Calculated properties

Q: What does DFT-PBE give for GaInSe3 (P6_3/mmc)?
A: The bulk modulus is 54 GPa.

Experiment gives Pb3Y (Pm-3m) a = 4.823 Å (diffraction).
Task: estimate the DFT-PBEsol result for Pb3Y (Pm-3m).
Answer: density 10.69 g/cm³, mean distance to the nearest neighbour 3.392 Å, lattice constant a 4.797 Å and mean distance from the Y site to its 12 nearest neighbours 3.392 Å

Task: estimate the PBE+D3(BJ) result for TiSnS3Se (P3m1).
Answer: density 4.466 g/cm³, mean distance to the nearest neighbour 2.526 Å, lattice constant a 3.572 Å, lattice constant c 11.50 Å and mean distance from the Ti site to its 6 nearest neighbours 2.460 Å

Q: What does DFT-PBE give for GeO6Si2 (C222)?
A: The volume is 14.9 Å³ per atom.

Experimentally, GaN (P63mc) has a volume of 11.52 Å³/atom (diffraction).
Task: estimate the DFT-PBE result for cubic GaN.
Answer: volume 11.8 Å³ per atom

Q: What does GFN1-xTB (tight binding) give for C2Ge2Si3Sn (Cmm2) (external pressure of 5 GPa)?
A: The volume is 15.7 Å³ per atom.

Q: What does DFT-PBE give for Pb2SnTiO6 (P4/mmm)?
A: The volume is 13.2 Å³ per atom.

Q: What does DFT-PBEsol give for VWO5 (Amm2) (on the lattice of SnWO5)?
A: The density of states within about 0.2 eV of the Fermi level is 0.228 states/eV per atom, the spin polarisation near the Fermi level is 84.59 % and the largest spin moment on one atom is 0.792 μB.

Task: estimate the DFT (LDA) result for Ag3In3Sn2 (Pmm2) (external pressure of 2 GPa).
Answer: density of states within about 0.2 eV of the Fermi level 0.350 states/eV per atom

Q: What does DFT-PBE give for Pb3HfTi2O9 (P4/mmm)?
A: The formation energy is -2.38 eV per atom.

Q: What does PET-OMat-S (machine-learned potential) give for AlAsIn2Sb2 (P3m1)?
A: The lowest optical phonon at the zone centre (negative if imaginary) is 34.46 cm⁻¹.

Q: What does DFT-r2SCAN give for cubic perovskite O3SnSr?
A: The formation energy is -2.52 eV per atom.

Q: What does DFT (LDA) give for As2Nb (C2/m) (under +3% shear between [010] and [100])?
A: The energy relative to the unstrained cell is 4.270 meV/atom and the shear stress is 2.607 GPa.

Q: What does DFT-PBEsol give for AlCCrTa (P-3m1)?
A: The density of states within about 0.2 eV of the Fermi level is 0.479 states/eV per atom.

Task: estimate the rSCAN result for fluorite H2Hf (Fm-3m).
Answer: density of states within about 0.2 eV of the Fermi level 0.392 states/eV per atom and mean Fermi velocity 2.917 10⁵ m/s

Q: What does MACE-MPA-0+D3(BJ) (machine-learned potential) give for GaO4PbY (I4mm)?
A: The elastic constant C44 is 80.58 GPa.

Q: What does CHGNet 0.3.0+D3(BJ) (machine-learned potential) give for Bi2Te3 (R-3m) ((0001)-plane biaxial strain: -0.5%)?
A: The energy relative to the unstrained cell is 0.152 meV/atom and the mean in-plane stress, positive in tension is -0.149 GPa.

Task: estimate the DFT-PBEsol result for NiZnSn2 (P-3m1).
Answer: formation energy -0.19 eV per atom

Q: What does DFT-r2SCAN give for CoO3Sn (R-3)?
A: The density is 6.587 g/cm³, the mean distance to the nearest neighbour is 2.042 Å, the lattice constant a is 5.304 Å, the lattice constant c is 14.01 Å and the mean distance from the Co site to its 6 nearest neighbours is 2.139 Å.

Experimentally, Nb2O5 (phase not stated) has a band gap of 3.4 eV (approximate).
Task: estimate the DFT-PBEsol result for Nb2O5 (C2/m).
Answer: calculated band gap 2.38 eV

Q: What does DFT-PBEsol give for As2Ga6P3Sb (P3m1)?
A: The calculated band gap is 0.00 eV.

Q: What does DFT-PBE give for AlNiRu2 (Fm-3m) (external pressure of 8 GPa)?
A: The density of states within about 0.2 eV of the Fermi level is 1.084 states/eV per atom and the mean Fermi velocity is 2.832 10⁵ m/s.

Q: What does DFT-r2SCAN give for GaInP2 (P3m1) (under +1.8% shear between [1-100] and [11-20])?
A: The energy relative to the unstrained cell is 0.979 meV/atom and the shear stress is 0.755 GPa.

Q: What does DFT-r2SCAN give for O3ScY (R-3c)?
A: The calculated smallest direct gap is 3.926 eV.

Q: What does DFT (LDA) give for 1T-HfSe2 (P-3m1) (remark: without LO-TO splitting)?
A: The highest zone-center phonon is 221 cm⁻¹.

Task: estimate the DFT-PBE result for BiGaO3 (C2/m) (+0.8% uniaxial strain parallel to [001]).
Answer: longest distance from O to its first shell of neighbours 2.136 Å and mean transverse strain -0.203 %

Task: estimate the r2SCAN+D3(BJ) result for SSeSn (P3m1) ((0001)-plane biaxial strain: -2.4%).
Answer: volume 23.9 Å³ per atom

Task: estimate the DFT (LDA) result for body-centered cubic Ti.
Answer: density of states within about 0.2 eV of the Fermi level 2.145 states/eV per atom and mean Fermi velocity 3.107 10⁵ m/s

Measurements on CuAlO2 (R-3m) find a volume of 10.04 Å³/atom (diffraction).
Q: What does DFT-PBEsol give for delafossite CuAlO2 (R-3m)?
A: The volume is 9.9 Å³ per atom.

Q: What does DFT-PBEsol give for FeCoMn (P3m1) (remark: doubtful)?
A: The density of states within about 0.2 eV of the Fermi level is 1.374 states/eV per atom, the mean Fermi velocity is 2.914 10⁵ m/s, the spin polarisation near the Fermi level is -3.36 %, the largest spin moment on one atom is 0.741 μB, the Drude plasma energy (mean over directions) is 6.265 eV and the Drude plasma energy (in the basal plane) is 6.930 eV.

Task: estimate the PET-OMat-S (machine-learned potential) result for AlGaAs2 (F-43m).
Answer: volume 23.7 Å³ per atom

Task: estimate the PBE0@PBE result for Ca3NAs (Pnma) (+1.5% biaxial strain in the (010) plane).
Answer: calculated band gap 2.61 eV